r²SCAN+U predicts that CuNiMnO₄ (No. 95) has a wavenumber of the lowest optical phonon at the Γ point of 65 cm-1.
r²SCAN+U gives Ba₂GdCu₃O₆ (No. 123) a MFP above which phonons contribute half of κL at room temperature from the Boltzmann transport equation with r²SCAN+U of 13.9 nm and a four-phonon scattering fraction for heat-carrying modes at room temperature from the Boltzmann transport equation with r2SCAN+U of 8.9 %.
Boltzmann equation in r²SCAN predicts that calcium metagermanate perovskite (No. 62) has a wave-like tunneling fraction of the lattice thermal conductivity at room temperature calculated with r2SCAN of 9.30 %, a ratio of largest to smallest principal lattice thermal conductivity at room temperature from the phonon Boltzmann equation at the r²SCAN level of 1.10, a lattice contribution to the thermal conductivity along the least conducting axis at room temperature, calculated by solving the BTE with the r²SCAN functional of 8.38 W m-1 K-1, a r2SCAN average phonon linewidth-to-frequency ratio at room temperature of 2.0 % and an orientation-averaged phonon thermal conductivity at room temperature from r²SCAN Boltzmann transport calculations of 8.83 W m-1 K-1.
r²SCAN+rVV10 predicts that Mg₃SeS₂ (No. 71) has a bulk elastic modulus of 76 GPa.
Boltzmann equation in r²SCAN gives Mg2TeO5 (C2/c) a coherence fraction κC/(κP + κC) at room temperature from r2SCAN BTE calculations of 4.63 %, a ratio of largest to smallest principal lattice thermal conductivity at room temperature from the phonon Boltzmann equation at the r²SCAN level of 1.58, a lattice contribution to the thermal conductivity along the least conducting axis at room temperature, calculated by solving the BTE with the r²SCAN functional of 8.62 W m-1 K-1, an average phonon linewidth-to-frequency ratio at room temperature from the Boltzmann transport equation with r2SCAN of 1.47 % and a directionally averaged lattice contribution to the thermal conductivity at room temperature (DFT, r2SCAN) of 10.44 W m-1 K-1.
HSEsol gives germanium ditelluride (No. 122) a calculated smallest direct band-gap energy Eg,dir of 1.65 eV, a calculated electronic band gap Eg with SOC included of 0.61 eV, a volumetric mass density of 5.42 g/cm3 and an E_compound − E_competing phases of 27 meV/atom. In experiments on GeTe2 (phase not stated), the optical gap is 0.82 eV (film, annealed at 100 °C, partly crystallised, Tauc plot).
r2SCAN meta-GGA predicts that the (1 1 0) surface of AgMg₂GaS₄ (No. 31) has an IP of 6.08 eV.
r2SCAN meta-GGA gives α-Sr2CrO4 (I4/mmm) a spectrally averaged (700–1350 nm) volume-normalised absorption of a small nanosphere in water of 5.4 μm² per μm³ and a spectrally averaged (400–700 nm) volume-normalised absorption of a small nanosphere in water of 7.4 μm² per μm³.
HSE06 hybrid DFT gives anhydrous cadmium sulfate (No. 63) a cell volume per atom of 13.4 Å^3/atom. Experiment gives CdSO4 (Pmn21) a volume of 12.12 Å³/atom (diffraction).
HSE06 hybrid DFT predicts that LiSi₂P₃ (No. 36) has a calculated smallest direct band-gap energy Eg,dir of 2.37 eV.
HSE06 hybrid DFT predicts that magnesium aluminium oxide spinel (No. 227) has a calculated smallest direct band-gap energy Eg,dir of 7.22 eV.
r2SCAN meta-GGA gives Ca₄TeS₃ (No. 160) an ε∞ (r2SCAN) of 3.66.